Calculated properties

- orthorhombic SnHgAg2Se4 [Pmn21, orthorhombic], Cd substitutional on Hg, substituted fraction x = 1/4: PBEsol0 calculated widest gap near the Fermi level 1.023 eV, calculated gap between filled and empty levels 1.023 eV
- stishovite (silicon(IV) oxide), Pb substitutional on Si, substituted fraction x = 1/16: LDA calculated widest gap near the Fermi level 3.167 eV, calculated gap between filled and empty levels 3.167 eV; vs measured: undoped SiO2 (P42/mnm): optical gap = 8.75 eV (single crystal, 290 K, optical absorption threshold)
- monoclinic RuLaCa2O6 [Pc, monoclinic], Sr substitutional on Ca (6-fold site), substituted fraction x = 1/8: HISS (remark: not the ground state) calculated widest gap near the Fermi level 3.414 eV, calculated gap between filled and empty levels 3.414 eV, net spin moment of the cell 12 μB, largest spin moment on one atom 1.966 μB
- monoclinic ordered Ga0.5Al1.5BP3 [C2, monoclinic]: LDA calculated widest gap near the Fermi level 0.771 eV, calculated gap between filled and empty levels 0.771 eV
- tetragonal LaCs3I6 [P42/m, tetragonal], Br substitutional on I (5-fold site), substituted fraction x = 1/24: r2SCAN calculated widest gap near the Fermi level 3.689 eV, calculated gap between filled and empty levels 3.689 eV
- monoclinic calcium wolframate [C2/c, monoclinic], Zr substitutional on Ca, substituted fraction x = 1/4: optB88-vdW (remark: doubtful: the moment doesn't fit the electron count, so bands are partly filled on this k-mesh) calculated widest gap near the Fermi level 3.081 eV, calculated gap between filled and empty levels 0.000 eV
- palmierite-type barium orthovanadate, Rb substitutional on Ba (6-fold site), substituted fraction x = 1/6: ωB97X calculated widest gap near the Fermi level 4.967 eV, calculated gap between filled and empty levels 0.000 eV, net spin moment of the cell 1 μB, largest spin moment on one atom 0.376 μB; vs measured: undoped Ba3V2O8 (R-3m): band gap = 3.57 eV (powder, UV-vis diffuse reflectance)
- monoclinic Hg2MgTe3 [Cm, monoclinic]: HSE06 calculated widest gap near the Fermi level 1.061 eV, calculated gap between filled and empty levels 1.061 eV
- orthorhombic ordered Ge0.125Si0.875 [Pmn21, orthorhombic], P substitutional on Ge, substituted fraction x = 1/4: HSE06 calculated widest gap near the Fermi level 0.980 eV, calculated gap between filled and empty levels 0.000 eV
- SrSnO3 [R-3c]: GW (G₀W₀@r2SCAN) calculated widest gap near the Fermi level 3.845 eV, calculated gap between filled and empty levels 3.845 eV; vs measured: SrSnO3 (Pnma): band gap = 4.0 eV (approximate value)
- rhombohedral ordered In0.6Al0.4Sb [R3m, rhombohedral]: HSE06 calculated widest gap near the Fermi level 0.933 eV, calculated gap between filled and empty levels 0.933 eV
- monoclinic PtTiS2Se2 [Pm, monoclinic]: DD-r2SCANH+SOC calculated widest gap near the Fermi level 0.860 eV, calculated gap between filled and empty levels 0.860 eV
- tetragonal ordered CsMg0.5Cd0.5Bi [P-4m2, tetragonal], neutral vacancy on the Cs sublattice, cell size N_atoms = 24: HLE17 calculated widest gap near the Fermi level 0.350 eV, calculated gap between filled and empty levels 0.000 eV
- monoclinic lithium hexatitanate [C2/m, monoclinic], N substitutional on O (site 2 of 7), 7.69% N substitution: PBE0 (remark: doubtful) calculated widest gap near the Fermi level 2.390 eV; vs measured: undoped Li2Ti6O13 (C2/m): band gap = 3.52 eV (powder)
- monoclinic lithium indium double tungstate [C2/c, monoclinic], neutral vacancy on the W sublattice, cell size N_atoms = 48: HSE06 calculated widest gap near the Fermi level 3.637 eV, calculated gap between filled and empty levels 3.637 eV
- BeCdSe2 [I-42d], Mg substituting for Be, 1 in 8: evGW@r2SCAN calculated widest gap near the Fermi level 2.913 eV, calculated gap between filled and empty levels 2.913 eV
- monoclinic C2NH8Br [P21/m, monoclinic], Se substitutional on Br, substituted fraction x = 1/4: GW (G₀W₀@r2SCAN) calculated widest gap near the Fermi level 3.322 eV, calculated gap between filled and empty levels 3.153 eV
- rhombohedral ScY3O6 [R-3, rhombohedral], Ta substitutional on Sc (site 2 of 2), substituted fraction x = 1/4: HSE06 calculated widest gap near the Fermi level 4.470 eV, calculated gap between filled and empty levels 1.242 eV, net spin moment of the cell 2 μB, largest spin moment on one atom 1.304 μB
- tetragonal ordered In0.25Al0.75Sb [P-4m2, tetragonal]: PBEsol calculated widest gap near the Fermi level 0.919 eV, calculated gap between filled and empty levels 0.919 eV
- orthorhombic InCaCl3 [Cmcm, orthorhombic], neutral vacancy on the Cl sublattice (site 2 of 2), cell size N_atoms = 30: HSE06 calculated widest gap near the Fermi level 2.558 eV, calculated gap between filled and empty levels 1.073 eV, net spin moment of the cell 1 μB, largest spin moment on one atom 0.103 μB
- monoclinic SbGaS2Te [Cc, monoclinic], I substitutional on Te, substituted fraction x = 1/6: HSE12 (remark: doubtful) calculated widest gap near the Fermi level 1.294 eV, calculated gap between filled and empty levels 1.294 eV
- epsilon-diindium trisulfide, Au substitutional on In, substituted fraction x = 1/12: r2SCANh calculated widest gap near the Fermi level 1.381 eV, calculated gap between filled and empty levels 1.381 eV; vs measured: undoped In2S3 (β, I41/amd): band gap = 2.1 eV (indirect)
- cotunnite-type calcium difluoride, Ba substitutional on Ca, substituted fraction x = 1/8: SOGGA11-X calculated widest gap near the Fermi level 11.74 eV, calculated gap between filled and empty levels 11.74 eV; vs measured: undoped CaF2 (Fm-3m): band gap = 12.0 eV
- Sr2HfPtO6 [C2/m], neutral Sr vacancy, 30-atom cell: HSE06 (remark: doubtful: the run may have ended in a false, metastable or unconverged electronic or spin state) calculated widest gap near the Fermi level 2.889 eV, calculated gap between filled and empty levels 0.000 eV